Calculated properties

1. RaPtI₆ (No. 15): r²SCAN+rVV10 volume 37.2 Å³/atom
2. alpha-LiBO₂: HSE calculated band gap 7.43 eV [expt.: optical gap = 7.56 eV (vacuum-UV transmission cutoff)]